crystal; case; measured; theory; c [Å]; mass density [g/cm³]; avg. NN distance r_NN [Å]; minimum first-shell distance around Mo [Å]; longest Mo–neighbour distance in the first coordination sphere [Å]; ⟨ε_⊥⟩ [%]
2H-MoTe₂; under uniaxial strain of -1% in the [112̄0] direction; "unstrained MoTe2 (2H (α), P63/mmc): density 7.8 g/cm³; unstrained MoTe2 (2H, P63/mmc): a = 3.521, c = 13.966 Å (XRD)"; r2SCAN+rVV10; 14.23; 7.582; 2.719; 2.719; 2.727; 0.212